Simulation summary

Crystal	Space group	Theory	Result	measured
C₆H₁₀N₂S₂	C2/c	r2SCAN+rVV10	elastic stiffness constant C46 0.2 GPa	-
CaCuP	I4₁md	HSE06	calculated band gap Eg 0.11 eV	CaCuP (hexagonal, planar Cu-P sheets, P63/mmc): band gap 0.9 eV (film, optical transmission and reflection)
KEuSiS₄	P2₁/m	r2SCAN	nearest-neighbour Si–S distance 2.10 Å; nearest-neighbour Eu–S distance 2.84 Å; nearest-neighbour K–S distance 3.27 Å	-
Cs₄Ga₂Se₅	P1̄	r2SCAN+rVV10	effective mass of holes in a direction inclined at 5° to [11̄0] 5.0 m0; mh at 18° to [001] 13 m0; effective mass of holes in a direction inclined at 19° to [111̄] 28 m0	-
SmAgSi	P-62m	r2SCAN	optical absorption per unit volume of a small spherical particle in water between 400 and 700 nm 11 μm²/μm³; optical absorption per unit volume of a small spherical particle in water between 700 and 1350 nm 4.1 μm²/μm³	-
BaCu₂SiSe₃S	P1	r2SCAN+rVV10	formation energy from the elements -0.93 eV/atom	-
Pr₂SiO₄(CN₂)	P1̄	r2SCAN	Pugh's ductility index (B/G) 2.12; longitudinal wave velocity 5.70 km/s; transverse elastic wave velocity vt 3.07 km/s; Debye-averaged speed of sound 3.43 km/s; ΘD 427 K; κph,min 1.2 W m-1 K-1	-
PtAuF6	P-1	r2SCAN	absolute local spin moment on Au including SOC 0.53 μ_B	-
Sr₄Ag₃Zn	Pmm2	r2SCAN	elastic stiffness constant C44 18.3 GPa; elastic stiffness constant C55 16.3 GPa; elastic stiffness constant C66 17.6 GPa	-
CuAl₅Te₈	F4̄3m	r2SCAN+rVV10	ΔE_hull 59 meV/atom; cohesive energy Ec 3.50 eV/atom; ρ 5.38 g/cm³; formation enthalpy with spin-orbit coupling -0.424 eV/atom	-
copper germanium sulfide (Cu₂GeS₃)	P31m	r2SCAN	average interband dielectric loss factor ε″ over the 800–2500 nm band 6.2	-
ordered BaPd₃Ga₀.₅Al₀.₅	R3̄m	r2SCAN	450 nm reflectance 53 %; 550 nm reflectance 52 %; 633 nm reflectance 51 %; 650 nm reflectance 53 %	-
Hf₂ZrN₂	R3̄m	r2SCAN	450 nm reflectance 48 %; 550 nm reflectance 52 %; 633 nm reflectance 59 %; 650 nm reflectance 59 %	-
CaAuZn₁₁	C2/m	r2SCAN	zz component of the Ca electric-field-gradient tensor in its principal axis system -0.47 ×10²¹ V/m²; Ca quadrupolar asymmetry parameter ηQ 0.47; Ca NQCC (absolute value) 0.468 MHz; highest pure quadrupole resonance frequency of calcium 0.098 MHz	-
TaBe₁₂	I4/mmm	r2SCAN	optical absorption per unit volume of a small spherical particle in water between 400 and 700 nm 15 μm²/μm³; optical absorption per unit volume of a small spherical particle in water between 700 and 1350 nm 5.8 μm²/μm³	-
Ca₂Ni₂Al	C2/c	r2SCAN	plasma frequency ωp 2.65 eV; Fermi-surface rms average of vF 3.32 ×10⁵ m/s; interconnect figure of merit ρλ 27.5 ×10⁻¹⁶ Ω m²; ħω_p,min 1.89 eV; ħω_p (max) 3.60 eV; resistivity–mean free path product along the best axis 17.1 ×10⁻¹⁶ Ω m²	-